First-principles data

Zn2Sc2C5N10 (P-1, #2) / PBE / volume: 13 Å³/atom
InScO3 (R3c, #161) / r²SCAN / energy of formation: -2.8 eV/atom
Ni2Ag3O4 (P63/mmc, #194) / r²SCAN / density: 8.03 g/cm³ / energy above competing phases: 23 meV/atom / cohesive energy: 3.95 eV/atom / states at Fermi level: 0.43 per eV per atom
Cs3BiF6 (Pm-3n) / r²SCAN / energy of formation: -2.8 eV/atom
MoWBe2O8 (P3221, #154) / r2SCAN+U / density: 4.11 g/cm³ / energy above competing phases: 27 meV/atom
Ag13Mg7 (P2/m, #10) / r²SCAN / volume: 18 Å³/atom
PbBaP2Se6 (Pc, #7) / r2SCAN+rVV10 / net moment: 0.0 μB/atom
CdRhLu4 (F-43m, #216) / r²SCAN / energy of formation: -0.5 eV/atom
Ru2Sc3Si3 (Cmcm, #63) / PBE / volume: 17 Å³/atom
FeRa2O4 (I4/mmm, #139) / r²SCAN (remark: the crystal is unstable) / energy to give off O2: 3.92 eV per molecule
TiSrGe (P4/nmm, #129) / PBE / density: 4.13 g/cm³ / energy above competing phases: 134 meV/atom / cohesive energy: 4.00 eV/atom / states at Fermi level: 0.98 per eV per atom
ZnSc2Se4 (Fd-3m) / HSE06 with spin-orbit coupling / theoretical band gap: 0.8 eV; vs experimental value: band gap 1.35 eV (powder, diffuse reflectance)
NiPrGe2 (Cmcm, #63) / PBE / bulk modulus: 95 GPa
NaV2HTe2 (P4/mmm) / r2SCAN+rVV10 / volume: 21 Å³/atom
TiNiF6 (R-3, #148) / r2SCAN+rVV10 / volume: 12 Å³/atom
CdK2Te2 (Ibam, #72) / PBE / net moment: 0.0 μB/atom
FeTlSe2 (P3m1, #156) / r²SCAN / largest atomic moment: 3.44 μB / magnetisation: 0.00 T / lead of parallel spins over the best other order: -267 meV per magnetic atom; vs experimental value: FeTlSe2 (C2/m): ordered moment 2.1 μB (for Fe, give or take 0.2)
shortite Na2Ca2C3O9 / r²SCAN / density: 2.64 g/cm³ / energy above competing phases: -16 meV/atom / cohesive energy: 5.66 eV/atom; vs experimental value: density 2.605 g/cm³ (shortite, calculated from X-ray cell)
MnHfB2O6 (R-3, #148) / r2SCAN+U / density: 5.65 g/cm³ / energy above competing phases: -5 meV/atom
VMgCs2Cl6 (P-3m1, #164) / r2SCAN+rVV10 / volume: 27 Å³/atom
PbBaRaTeO6 (P21/m, #11) / HSE06 / theoretical band gap: 3.1 eV
Cd2CuO3 (Immm, #71) / r²SCAN / net moment: 0.0 μB/atom
InTeO3Cl (P21/c, #14) / r2SCAN+rVV10 / energy of formation: -1.5 eV/atom
AgCs2F5 (C2/m, #12) / r²SCAN / theoretical band gap: 1.4 eV
NaNiSO4F (C2/c, #15) / r²SCAN / net moment: 0.0 μB/atom
CdNa2S2 (P21/c, #14) / HSE06 / theoretical band gap: 2.7 eV
Y2SnCl2 (P-3m1) / HSE06 / theoretical band gap: 0.0 eV
YIG (YIG) / r2SCAN+U / shear modulus: 77 GPa / Young's modulus: 199 GPa; vs experimental value: shear modulus 78 GPa, Young's modulus 206 GPa
Au3RbS2 (P-3m1, #164) / r2SCAN+rVV10 / volume: 26 Å³/atom
OsMo3Hf2 (P63/mmc, #194) / r²SCAN / volume: 18 Å³/atom
Co2ScLuSi4 (Amm2, #38) / r²SCAN / net moment: 0.0 μB/atom
BiMgRb (P4/nmm, #129) / PBE / net moment: 0.0 μB/atom